Calculated properties

Al3B3P4As2 [P3m1]; r2SCAN; harmonic mean of the directional hole effective masses: 0.359 m₀; isotropic shear modulus μ (Hill approximation): 70.86 GPa; Young's modulus (Voigt–Reuss–Hill average): 173.4 GPa; C11: 194.0 GPa; C12: 47.94 GPa
FePd2PtNi4 [Pmmm], on the lattice of FeCo2PtNi4; PET-OMat-S (machine-learned potential); bulk modulus B: 293 GPa
C4H7BrINS2 [Cc], at 6 GPa; HSE06+D3(BJ); calculated minimum direct band gap: 3.424 eV
delafossite FeCuO2; r²SCAN+SOC; total magnetic moment per atom: 1.2 μ_B/atom; vs experimental value: saturation moment per atom = 1.25 μB (delafossite, rhombohedral, powder, in a saturating field, 8 K, pulsed-field magnetization)
HfMn2Ga4 [Immm]; r2SCAN; calculated band gap Eg: 0.0 eV
Hf3Te2 [I4/mmm], +1.5% uniaxial strain along [100]; optB88-vdW; average DOS within approximately ±0.2 eV of the Fermi level: 0.466 states/eV per atom
Mo3SnSSe7 [Pm], on the lattice of VMo3SSe7; r²SCAN+D3(BJ); average DOS within approximately ±0.4 eV of the Fermi level: 0.196 states/eV per atom
AlLiYLa [P4mm]; SCAN; calculated band gap Eg: 0.0 eV
Li4CdN2 [C2/m], -2.4% biaxial strain in the (0001) plane; PBEsol; threshold energy for strong absorption (10 per micrometer): 1.929 eV; reflectivity R(λ = 589 nm): 32.69 %; index of refraction at 589 nm: 3.502; index of refraction at 193 nm: 1.572; optical constant k at λ = 193 nm: 1.222
C2H6N10O2 [P-1], at 4 GPa; PET-OMat-S+D3(BJ) (machine-learned potential); minimum optical phonon frequency ω_min at the Γ point (imaginary modes negative): 97.71 cm-1
Be4CsAs3 [P4/mmm]; r2SCAN; harmonic mean of the directional hole effective masses: 0.281 m₀; isotropic shear modulus μ (Hill approximation): 37.31 GPa; Young's modulus (Voigt–Reuss–Hill average): 89.59 GPa; C11: 136.0 GPa; C12: 7.76 GPa
Ni5Mn3 [I4/mmm]; LDA; total magnetic moment per atom: 1.6 μ_B/atom
InZnScY [P-43m]; r²SCAN+SOC (remark: doubtful: it includes the strain energy of another functional's geometry); ΔE relative to the F-43m configuration: -8.390 meV per atom
GaIn2As3 [C2/m], at 4 GPa; r2SCAN; average DOS within approximately ±0.4 eV of the Fermi level: 0.263 states/eV per atom
Sr2TeSe2 [I4/mmm]; HSE06; mean atomic volume: 31 Å³/atom
Cu4SiGeTe6 [Cm], -2.4% biaxial strain in the (100) plane; HSE06; average DOS within approximately ±0.4 eV of the Fermi level: 0.099 states/eV per atom; strain energy: 11.10 meV per atom; half-trace of the in-plane stress tensor (compression negative): -2.837 GPa
ScNaTe2 [R-3m]; GAM; heat of formation: -0.8 eV per atom
Cu4Ta3 [I4/mmm]; PBEsol; heat of formation: 0.1 eV per atom
BaK2GeSSe3 [P1], on the lattice of BaAg2GeSSe3; r²SCANh; calculated band gap Eg: 2.5 eV
BiGaO4 [Cmmm]; WC; heat of formation: -1.2 eV per atom
fcc Rh; GFN1-xTB (tight binding); mean atomic volume: 14 Å³/atom; vs experimental value: volume = 13.75 Å³/atom (diffraction)
BiOF [R-3m]; r2SCAN; calculated minimum direct band gap: 3.691 eV; vs experimental value: BiOF (P4/nmm): band gap = 3.64 eV
SnSrCu2Se4 [I-42m], at 4 GPa; PBEsol; mean atomic volume: 22 Å³/atom
Ni2La2O7 [Fd-3m]; BEEF-vdW; mean atomic volume: 13 Å³/atom